Calculated properties

DFT-HSE06 run on CsVN2 (Fd-3m), +0.5% uniaxial strain along [110] finished: ρ = 4.949 g/cm³, mean NN distance = 2.201 angstrom, shortest N–neighbor distance in the first coordination shell = 1.792 angstrom, first-shell N bond distance (max.) = 1.795 angstrom, average transverse strain = -0.151 %
MACE-MPA-0 (machine-learned potential) run on Ta3Pt (Cmmm), at 8 GPa finished: volume per atom = 16.8 A^3/atom
DFT-r2SCAN run on Pt3B2 (Imma) finished: volume per atom = 12.7 A^3/atom
DFT-PBEsol run on Pb5SnSe6 (P-3m1), +3% biaxial strain in the (11-20) plane, other dimensions held (remark: doubtful: two programs disagree under PBEsol) finished: strain energy per atom = 18.03 meV/atom
DFT-HSE06 run on YSc4GaN6 (P3m1) finished: incompressibility = 210 GPa
PBEsol+U run on SrV2MoO8 (C2/m), -2.25% biaxial strain in the (010) plane finished: largest on-site spin moment = 1.176 μB
PET-OMat-S (machine-learned potential) run on CrCu4Rh2Pd (P-4m2) finished: stiffness matrix element C44 = 74.79 GPa, Poisson's ratio (Hill) = 0.339, longitudinal sound velocity vl (polycrystalline) = 4.876 km/s, polycrystalline shear wave velocity = 2.409 km/s, elastic Debye temperature θD = 342.6 K
DFT-r2SCAN run on wurtz-stannite AgCd2GaS4 finished: computed lowest direct bandgap = 1.559 eV; vs experiment: band gap 2.28 eV (single crystal, 297 K, optical absorption edge)
HSEsol run on LaLu5Ru4Ni2 (I4/mmm) finished: near-Fermi-level density of states (DOS, window half-width ≈ 0.4 eV) = 0.354 states/eV per atom
DFT-PBEsol run on Fe2Cr3O8 (R3m) finished: near-Fermi-level density of states (DOS, window half-width ≈ 0.4 eV) = 0.744 states/eV per atom, DOS spin polarization near EF = 23.69 %, largest on-site spin moment = 3.606 μB
PET-OMat-S (machine-learned potential) run on W5RuNi2 (P-4m2) finished: lowest ω_opt(Γ) (< 0 if imaginary) = 80.66 cm⁻¹
DFT-HSE06 run on FeCoB2 (P2_1/m), P21/m order with 40% unlike pairs finished: net spin moment = 0.73 μB per atom
rev-vdW-DF2 run on Ta2GaSe2 (R-3m), +0.75% biaxial strain in the (0001) plane finished: volume per atom = 19.7 A^3/atom
HSE06+D3 run on C7H8S (P21), at 4 GPa finished: first-shell H bond distance (max.) = 1.347 angstrom, volumetric strain = -20.04 %
PBEsol+DMFT run on NbPd2 (Immm), +1% uniaxial strain along [100] finished: largest long-lived d-shell local moment in the paramagnetic state = 0.139 μB, largest instantaneous d-electron local moment = 1.767 μB, quasiparticle mass enhancement 1/Z = 1.122
DFT-r2SCAN run on Zr4FeCo (I422) finished: computed band-gap energy = 0.00 eV
DFT-PBEsol run on L12 Ni3Ge, at 9 GPa finished: near-Fermi-level density of states (DOS, window half-width ≈ 0.4 eV) = 0.641 states/eV per atom
rev-vdW-DF2 run on NbVBr6 (P-31m), on the lattice of NbVI6 finished: net spin moment = 0.37 μB per atom
DFT-HSE06 run on TiPo (P6_3/mmc) (remark: without LO-TO splitting) finished: highest Γ-point phonon frequency = 243 cm⁻¹
HSE12 run on dimercury difluoride (HgF) (P6_3mc) finished: near-Fermi-level density of states (DOS, window half-width ≈ 0.2 eV) = 0.182 states/eV per atom, average Fermi velocity = 10.56 10⁵ m/s
DFT-PBEsol run on MnNi15 (Pm-3m), on the lattice of MnFe15 finished: net spin moment = 0.64 μB per atom
SevenNet-l3i5 (machine-learned potential) run on HfMnRhFe (P-42m) finished: maximum phonon frequency at Γ (simulation cell) = 243.0 cm⁻¹, total energy with respect to the F-43m-ordered phase = -38.95 meV/atom
HSE06+D3 run on C4H12Br4FeN (F-43m) finished: net spin moment = 0.23 μB per atom
DD-PBE0 run on SrLa2SnO6 (R3), +2% biaxial strain in the (0001) plane finished: computed lowest direct bandgap = 5.693 eV
PBEsol+SOC run on MnWP2 (P6_3/mmc) finished: net spin moment = 0.38 μB per atom
revPBE0 run on Hg3Zn5S6Te2 (P3m1), -1% uniaxial strain along [0001] finished: volume per atom = 24.7 A^3/atom
DFT-PBEsol run on KMnVF6 (P312), -2% biaxial strain in the (0001) plane finished: volume per atom = 15.7 A^3/atom
DFT-r2SCAN run on RuCu3Al6 (P3m1), +1.2% shear strain between [1-100] and [0001] finished: mean NN distance = 2.473 angstrom, shortest Ru–neighbor distance in the first coordination shell = 2.427 angstrom, first-shell Ru bond distance (max.) = 2.845 angstrom
HSE06+D3(BJ) run on VNb2Pt2S10 (P-3m1) finished: net spin moment = 0.07 μB per atom
HLE17 run on RbF5 (I4_1/amd), on the lattice of KF5 finished: effective mass of electrons = 0.47 m₀
DFT-PBEsol run on VF3 (Pm-3m), spins up-down-up-down finished: net spin moment = 0.00 μB per atom
DFT (LDA) run on Sb4TeSe3Cl4 (P3m1) finished: ΔHf = -0.58 eV/atom